First-principles data

Task: estimate the HSE06 hybrid DFT result for Cu3P in Pm-3m.
Answer: V/N 21.4 Å^3/atom
Experimentally, Cu3P (P63cm) has a volume of 12.48 Å³/atom (diffraction).

Task: estimate the r2SCAN meta-GGA result for K4SnF3 in #217.
Answer: V/N 23.9 Å^3/atom

Task: estimate the r2SCAN+rVV10 result for HgSe in #164.
Answer: V/N 28.6 Å^3/atom
In the lab, HgSe (F-43m) shows a volume of 27.98 Å³/atom (diffraction).

Task: estimate the r2SCAN meta-GGA result for monoclinic BaBiO3 in #12.
Answer: V/N 16.6 Å^3/atom
When it is measured, the volume is 16.42 Å³/atom (diffraction).

Task: estimate the r2SCAN+U result for SrLaScTiO6 in #7.
Answer: V/N 12.6 Å^3/atom

Task: estimate the r2SCAN meta-GGA result for NaRuO3 in Pnma.
Answer: V/N 10.6 Å^3/atom

Task: estimate the r2SCAN meta-GGA result for Ag2HgSiSeS3 in #8.
Answer: V/N 23.1 Å^3/atom

Task: estimate the r2SCAN meta-GGA result for MoNi4Cu2Tl in #119.
Answer: V/N 13.8 Å^3/atom

Q: What does r2SCAN+rVV10 give for HfRe2N6 in #12?
A: The V/N is 14.0 Å^3/atom.

Task: estimate the r2SCAN meta-GGA result for CaLaCoNiAl4 in #11.
Answer: V/N 18.9 Å^3/atom

Q: What does r2SCAN meta-GGA give for V2O5 in P4/nmm?
A: The V/N is 12.8 Å^3/atom.
When V2O5 (Pmmn) is measured, the volume is 12.91 Å³/atom (diffraction).

Q: What does r2SCAN meta-GGA give for MgNb8C6As4 in #10?
A: The V/N is 14.5 Å^3/atom.